formula; space group; case; functional; remark; result; measured
CrCuMn2; Fm-3m, no. 225; -; r²SCAN; -; "DOS near E_F (about ±0.2 eV) 0.843 states/eV per atom; average Fermi velocity 2.831 10⁵ m/s; spin polarization P close to the Fermi level -42.29 %; maximum local spin moment 3.898 μB"; -
VSe; P63/mmc; -1% biaxial strain in the (0001) plane; r²SCAN; not the ground state; "spin polarization P close to the Fermi level 42.20 %; maximum local spin moment 2.710 μB; strain energy per atom 1.851 meV atom⁻¹; mean biaxial stress (tension positive) -1.560 GPa"; -
Al3NbO7; Pnma, no. 62; -; GGA-PBEsol; doubtful; average electron effective mass 2.62 m_e; -
InLiNbRh; F-43m, no. 216; -; r²SCAN; -; incompressibility 149 GPa; -
CN6O; Pnma, no. 62; pressurized to 1 GPa; rev-vdW-DF2; -; "threshold energy for strong absorption (10 per micrometer) 3.560 eV; reflectance (589 nm) 13.50 %; optical constant n at 589 nm 2.162; Im(ñ) at 589 nm 0.000; optical constant n at 193 nm 1.357; Im(ñ) at 193 nm 1.748"; -
Au4Pd3Ti2; C2/m, no. 12; lattice fixed to that of Hf2Pd3Au4; r2SCAN+SOC; -; DOS near E_F (about ±0.2 eV) 0.455 states/eV per atom; -
Br6Rb2U; Fm-3m, no. 225; ε_biax = +4.5% in the (001) plane; r²SCAN; -; "maximum local spin moment 2.128 μB; strain energy per atom -31.83 meV atom⁻¹; mean biaxial stress (tension positive) 0.480 GPa"; -
VB (vanadium monoboride); Pnma, no. 62; -; GGA-PBEsol; -; "volumetric mass density 5.766 g/cm^3; average nearest-neighbor distance 1.999 Å; a 5.626 Å; length of lattice vector b 2.957 Å; lattice constant c 4.276 Å; average nearest-neighbor distance at the 7-coordinate V site 2.237 Å"; VB (Cmcm): density = 5.62 g/cm³ (X-ray density)
3R-WS2; R3m; +1.5% uniaxial strain along [1-100]; HSE06+D3; -; V/N 18.1 A^3/atom; unstrained WS2 (R3m): volume = 17.74 Å³/atom (diffraction)
parkerite-type Bi2Pd3Se2; -; -0.75% strain applied along the [001] axis; GGA-PBEsol; -; V/N 21.3 A^3/atom; -
AlPtRh3; Imm2, no. 44; -; GGA-PBEsol; -; Debye temperature derived from elastic moduli 387.3 K; -
C2PSeTi4; P-6m2, no. 187; -; MACE-MPA-0 (machine-learned potential); -; formation enthalpy -1.04 eV per atom; -
Zr2Ti2Fe2As3; Ima2; -; SevenNet-l3i5 (machine-learned potential); -; energy difference ΔE with respect to the Amm2 ordered configuration 40.35 meV atom⁻¹; -
LaCo; P63/mmc; +1% biaxial strain in the (0001) plane, other dimensions held; GGA-PBEsol; -; "average nearest-neighbor distance 2.616 Å; shortest center-to-vertex distance in the Co coordination polyhedron 2.282 Å; distance from Co to its farthest first-shell neighbor 2.282 Å"; -
CoFeNd2O6; P4/mmm, no. 123; pressurized to 10 GPa; GGA-PBEsol; -; relative volume change -4.777 %; -
Ga3GeSr4; Pmm2, no. 25; -; LAK; -; DOS near E_F (about ±0.2 eV) 0.672 states/eV per atom; -
Fe4GaHf5; P4/mmm, no. 123; -; HISS; -; "DOS near E_F (about ±0.2 eV) 0.260 states/eV per atom; maximum local spin moment 1.689 μB"; -
HfMn2O9Pb3; P-3m1, no. 164; -; HSE; -; magnetization M 0.00 Bohr magnetons per atom; -
Ti8W; I4/mmm; -; r²SCAN; -; V/N 17.0 A^3/atom; -
H6Mg2Pb; P-31m, no. 162; -; GGA-PBEsol; -; V/N 12.4 A^3/atom; -
CaNi8Sn4Sr; I422, no. 97; +2.4% biaxial strain in (110), no Poisson relaxation; MS-B86bl; -; DOS near E_F (about ±0.4 eV) 0.784 states/eV per atom; -
C18H19Cl2FeN6O3S2; Cc, no. 9; -; DFT-LDA; -; magnetization M 0.10 Bohr magnetons per atom; -
BaRa2Al3Si3H3; R3; -; LAK; -; theoretical E_g^dir 1.521 eV; -
Ba4RhP; C2/m; -; r²SCAN; -; "a 16.07 Å; length of lattice vector b 4.583 Å; lattice constant c 7.971 Å; volumetric mass density 3.913 g/cm^3; average nearest-neighbor distance 3.080 Å; interaxial angle β in the conventional cell 98.95 degrees"; -